{"formula": "MgVB3", "sg": "Cmcm", "xc": "r2SCAN meta-GGA", "atomic volume [Å^3/atom]": 9.3}
{"formula": "AgNO3", "sg": "R-3c", "xc": "r2SCAN meta-GGA", "atomic volume [Å^3/atom]": 13.1, "experimental value": "AgNO3 (Pbca): volume = 12.97 Å³/atom (diffraction)"}
{"formula": "Pd2PtGe", "sg": "P4/mmm", "xc": "r2SCAN meta-GGA", "atomic volume [Å^3/atom]": 14.9}
{"formula": "CsTl2InCl6", "sg": "R-3, no. 148", "xc": "r²SCAN+rVV10", "atomic volume [Å^3/atom]": 33.2}